Formula	Space group	Case	Functional	Result	lab value
NiMn2O8	P-3	2D form, 3 layers	r²SCAN+rVV10	VBM depth below vacuum 8.12 eV	-
IrI3 (iridium(III) iodide)	C2/m	-	HSE06	computed band gap 2.23 eV	band gap 1.49 eV (powder, 295 K, diffuse reflectance)